First-principles data

PET-OMat-S+D3(BJ) (machine-learned potential) gives trigonal GeSnS3Se (space group P3m1, #156) a compression modulus of 41 GPa.

PET-OMat-S (machine-learned potential) gives cubic Pb (space group Fm-3m, #225) a compression modulus of 41 GPa. Measurements on Pb (Fm-3m) find a bulk modulus of 43.4 GPa (fcc, adiabatic).

MACE-MPA-0 (machine-learned potential) predicts that trigonal HgCdSTe (space group P3m1, #156) has a compression modulus of 39 GPa.

DFT-PBEsol gives zinc-blende SiGe (space group F-43m, #216) a compression modulus of 81 GPa.

MACE-MPA-0 (machine-learned potential) gives cubic Sn5Ge3 (space group P-43m, #215) a compression modulus of 41 GPa.

MACE-MPA-0 (machine-learned potential) gives triclinic In2Ga4ScAlS12 (space group P1, #1) (remark: doubtful: it relaxed to a cell whose proportions differ from the given one's by over 8%) a compression modulus of 30 GPa.

PET-OMat-S (machine-learned potential) gives trigonal ZrNb4TaN6 (space group P3m1, #156) a compression modulus of 263 GPa.

DFT (LDA) gives tetragonal ScAlAs2 (space group P4/mmm, #123) a compression modulus of 91 GPa.

DFT-PBEsol predicts that monoclinic MgCdZn2O4 (space group Pm, #6) has a compression modulus of 126 GPa.

PET-MAD-S 1.6 (machine-learned potential) predicts that trigonal Zr3WMo2N6 (space group P3m1, #156) has a compression modulus of 269 GPa.

DFT-PBE gives cubic LaAg (space group Pm-3m, #221) a compression modulus of 51 GPa. In experiments on it, the bulk modulus is 48.9 GPa (270 K, from measured elastic constants).

SevenNet-l3i5 (machine-learned potential) predicts that rhombohedral NbTaCSi (space group R3m, #160) has a compression modulus of 179 GPa.

PET-MAD-S 1.6 (machine-learned potential) predicts that trigonal Mg2HgSTe2 (space group P3m1, #156) has a compression modulus of 42 GPa.

EAM (force field) predicts that orthorhombic PtCuAl (space group Imma, #74) (remark: doubtful: it relaxed to a cell whose proportions differ from the given one's by over 8%) has a compression modulus of 126 GPa.

DFT-PBE gives tetragonal Ba2AlNbO6 (space group P4/mmm, #123) a compression modulus of 151 GPa.

PET-OMat-S (machine-learned potential) gives Li3Sb (space group P4/mmm) a compression modulus of 33 GPa.